Within DFT (PBEsol), Cu2SnS2Se in Imm2 (remark: without LO-TO splitting) is found to have a highest-frequency Γ mode without LO–TO splitting of 333 cm^-1.
ScPO4 (scandium phosphate) in #65 was studied in r2SCAN meta-GGA, where its volume equals 10 A^3/atom. Experiment gives ScPO4 (I41/amd) a volume of 10.43 Å³/atom (diffraction).
Within r2SCAN meta-GGA, PbMg2GeN4 in #31 (cell parameters taken from Mg2SnGeN4) (remark: doubtful) is found to have a low-frequency dielectric constant of 10.
ScAlPAs in R3m (-0.5% biaxial strain in the (11-20) plane) was studied in DFT-LDA, where its volume equals 23 A^3/atom.
Within r2SCAN meta-GGA, BaPb2O3 in Imma is found to have a formation energy of -1.8 eV atom⁻¹.
cadmium mercury zinc selenide (Cd2HgZn2Se5) in #160 was studied in PET-OMAD-S+D3(BJ) (machine-learned potential), where its formation energy equals -0.4 eV atom⁻¹.
Within DFT (PBEsol), Ba4SSe3 in Cmmm (remark: without LO-TO splitting) is found to have a highest-frequency Γ mode without LO–TO splitting of 173 cm^-1.
silver rhodium selenide (AgRhSe2) in #160 was studied in HSE06 hybrid DFT, where its computed Eg equals 1.0 eV.
beryllium cadmium sulfide (BeCd3S4) in #121 was studied in MS1, where its volume equals 22 A^3/atom.
Within HSE06 hybrid DFT, Ga2NSb in Pmc21 is found to have a computed Eg of 0.0 eV.
Within HSE12s, intermetallic Mo5Cu in #123 is found to have a computed Eg of 0.0 eV.
Within rigid-ion Morse (force field), barium strontium zirconium oxide (Ba2SrZr3O9) in #194 (remark: doubtful: the cell and its end members may not have kept one structure) is found to have an energy of mixing ΔE_mix (reference states: BaZrO3 and SrZrO3, both in space group P63/mmc) of 3.378 meV per atom.
Within DFT (PBEsol), Sr6HfO8 in Fm-3m is found to have a low-frequency dielectric constant of 14.
Within DFT (PBEsol), cadmium mercury fluoride (Cd3HgF8) in #6 is found to have a transverse acoustic velocity vT in polycrystalline form of 1.693 km/s and a θD from the mean sound velocity of 246.0 K.
Cd2GeSe4 in #121 (+2.4% isotropic strain within the (001) plane) was studied in r2SCAN+D3(BJ)-ATM, where its average high-frequency dielectric constant equals 6.093 and its polarization-averaged long-wavelength refractive index equals 2.468.
Ni2Ge3O8 in #12 was studied in r2SCAN meta-GGA, where its formation energy equals -1.6 eV atom⁻¹.
zinc-blende beryllium telluride (-1.5% [110] uniaxial strain) was studied in HSE06 hybrid DFT, where its lowest q = 0 optical phonon frequency ν_opt (minus sign if imaginary) equals 475.4 cm^-1.
Al2Se3 (aluminum selenide) in #109 was studied in r2SCAN meta-GGA, where its max. Γ phonon freq. (computed cell) equals 460.9 cm^-1.
Within r2SCAN meta-GGA, wurtzite InP in P63mc (-2.4% biaxial strain in the (11-20) plane, other dimensions held) is found to have a mean nearest-neighbour distance of 2.511 Å, a shortest P nearest-neighbour distance of 2.511 Å and a maximum distance from P to its first-shell neighbors of 2.520 Å.
Within r2SCAN meta-GGA, Rh4NiRuAl6 in I4/mmm is found to have a D_calc of 7.821 g/cm^3, a mean nearest-neighbour distance of 2.555 Å, a unit cell dimension a of 4.179 Å, a cell parameter along the c axis of 17.83 Å and an average Ru-site bond length (8 nearest neighbors) of 2.542 Å.
Within PET-OMAD-S (machine-learned potential), intermetallic TaMoRu3Rh3 in #187 is found to have an elastic tensor component C44 of 127.7 GPa, a Poisson's ratio from the Hill-averaged bulk and shear moduli of 0.286, a longitudinal acoustic velocity (polycrystalline average) of 5.955 km/s, a transverse acoustic velocity vT in polycrystalline form of 3.258 km/s and a θD from the mean sound velocity of 449.2 K.
Within DFT (PBEsol), cobalt zinc germanide (Co2ZnGe2) in #164 is found to have an elastic tensor component C33 of 349.8 GPa, an elastic tensor component C44 of 54.92 GPa, a ħω_p (directional average) of 4.579 eV, an ωp (basal plane) of 5.029 eV, a c-axis Drude plasma frequency of 3.510 eV and a direction-averaged resistivity scaling figure of merit (ρ0λ) of 10.20 10⁻¹⁶ Ω m².
Within DFT (PBEsol), MgK2GeO4 in #82 is found to have a low-frequency dielectric constant of 9.
intermetallic Mo2Co3Cu in #166 was studied in PBEsol+DMFT, where its computed Eg equals 0.0 eV.